When Sr2Fe2O5 in Ima2 is calculated with r2SCAN+U, the enthalpy of formation is -2.42 eV atom⁻¹. In experiments on Sr2Fe2O5 (Ima2), the formation enthalpy is -509.6 kcal/mol (298 K).

We ran QSGW with the vertex on wurtzite-stannite Li2CdGeS4 and found that its quasiparticle band gap from QSGW including vertex corrections is 4.32 eV and its vertex-corrected QSGW direct band gap is 4.32 eV. In the lab, Li2CdGeS4 (Pmn21) shows a band gap of 3.1 eV (powder, diffuse reflectance) and a band gap of 3.15 eV.

We ran r2SCAN, for the best-conducting or the mean polarisation on Ni3Cu5 in R-3m (remark: above a zero of ε1 at 4.79 eV that is too damped to count) and found that its lowest plasmon energy for the electric field along the most conductive direction or averaged over directions is 10.72 eV.

We ran r²SCAN on Fe2IrGa in F-43m and found that its total magnetic moment per atom is 1.45 μB/atom.

We ran r²SCAN on Fe4Pt5 in No. 139 and found that its spectral width of the hyperbolic region is 0.00 eV, its C* value in CIELAB colour space is 2, its L* value is 84, its a* (CIE 1976 L*a*b*) is 1, its b* color value (+ yellow, − blue) is 1 and its minimum plasma energy over polarizations is 5.20 eV.

When ZnGeAsP in Cc (temperature: 300) is calculated with r²SCAN, the lattice contribution to the c-axis thermal conductivity at room temperature from Boltzmann transport theory at the r2SCAN level is 23.50 W m⁻¹ K⁻¹.

We ran r2SCAN+rVV10 on RbGa(SeO4)2 in P321 and found that its theoretical density is 4.07 g cm⁻³, its energy relative to competing phases is 63 meV per atom and its atomisation energy per atom is 3.89 eV atom⁻¹.

When ZnIn2SnP4 in I-42m is calculated with Boltzmann equation in r2SCAN+rVV10, the ratio of maximum to minimum directional lattice thermal conductivity at room temperature from the Boltzmann transport equation with the r2SCAN functional is 1.00, the worst-direction phonon thermal conductivity kph at room temperature (Boltzmann transport, r2SCAN) is 39.70 W m⁻¹ K⁻¹, the mode-averaged phonon linewidth normalized by frequency at room temperature in r2SCAN with van der Waals corrections is 0.3 % and the isotropic average of the lattice thermal conductivity tensor at room temperature (Boltzmann transport, r2SCAN meta-GGA) is 39.73 W m⁻¹ K⁻¹.

When double perovskite Ba2CaTeO6 is calculated with r2SCANh, the total (electronic + ionic) dielectric constant is 16.5.

We ran r²SCAN on Y6Al2N in No. 225 and found that its enthalpy of formation is -0.62 eV atom⁻¹.

When Ba3Sc4O9 in No. 166 is calculated with r2SCAN0, the enthalpy of formation is -3.58 eV atom⁻¹.

We ran r²SCAN on PrPdAl in No. 189 and found that its shear modulus is 35 GPa and its Young's modulus E is 92 GPa.